At the LDA level, ZrNbAl6 [Cmmm] shows a volume per atom of 16.1 A^3/atom.
According to vdW-DF2, Sc3BiSe4Te2 [Cm] has a volume per atom of 30.5 A^3/atom.
According to PET-MAD-S 1.6 (machine-learned potential), In4Al3P4Bi3 [R3m] has a volume per atom of 28.2 A^3/atom.
According to r2SCAN+rVV10, PtAl3 [P6_3/mmc] has a volume per atom of 15.7 A^3/atom.
According to TM, ScPtP [F-43m] has a volume per atom of 17.8 A^3/atom.
At the PET-OMAD-S (machine-learned potential) level, CuPt3 [Pmmm] shows a volume per atom of 14.2 A^3/atom.
At the r2SCAN level, TiV2Mn3 [P4/mmm] (remark: doubtful) shows a volume per atom of 13.5 A^3/atom.
According to PBEsol, Mg2IrAl3 [P6_3/mmc] has a volume per atom of 16.6 A^3/atom.
At the PBEsol level, Cd6Te5Se [Cm] ((010)-plane biaxial strain: +0.75%) shows a volume per atom of 33.4 A^3/atom.
When In (I4/mmm) is measured, the volume is 25.49 Å³/atom (diffraction). According to PBEsol+D3(BJ), In [Pm-3n] has a volume per atom of 24.6 A^3/atom.
According to HSE12s, BaLaCu2Ge2 [P4mm] has a volume per atom of 24.0 A^3/atom.
In the lab, unstrained RbNaS (P4/nmm) shows a volume of 27.78 Å³/atom (diffraction). At the LDA level, RbNaS [P4/nmm] (uniaxial strain ε = +1% along [001]) shows a volume per atom of 25.9 A^3/atom.
According to LDA, Zn2Si [Fm-3m] ((001)-plane biaxial strain: -2%) has a volume per atom of 15.6 A^3/atom.
At the rev-vdW-DF2 level, ordered Si0.5Ge0.25Sn0.25 [Pmm2] shows a volume per atom of 24.5 A^3/atom.
At the rev-vdW-DF2 level, La2Pd2GeAs [P-6m2] shows a volume per atom of 23.0 A^3/atom.
At the PET-OMat-S (machine-learned potential) level, RbCsAg2Au2P2 [C2] shows a volume per atom of 33.6 A^3/atom.
According to PET-OMAD-S (machine-learned potential), TaV [P4/nmm] (superlattice with a 4 + 4 repeat) has a volume per atom of 15.4 A^3/atom.
According to r2SCAN, LuMg5Pd3Zn3 [Imm2] has a volume per atom of 17.2 A^3/atom.
According to PBEsol, Pt5Zn [C2/m] has a volume per atom of 14.7 A^3/atom.
According to PBEsol, Pt3Tl [Pm-3m] has a volume per atom of 16.4 A^3/atom.
According to MACE-MPA-0 (machine-learned potential), ordered Hf0.75Zr0.25 [Pm-3m] has a volume per atom of 22.5 A^3/atom.
According to PBEsol, NiAu2Zn3 [P4/mmm] has a volume per atom of 14.0 A^3/atom.
According to LDA+U, ScCu4Zn [F-43m] has a volume per atom of 12.9 A^3/atom.
When SiSe2 (Ibam) is measured, the volume is 28.25 Å³/atom (diffraction). At the HSE06+D3(BJ) level, SiSe2 [C222] shows a volume per atom of 23.4 A^3/atom.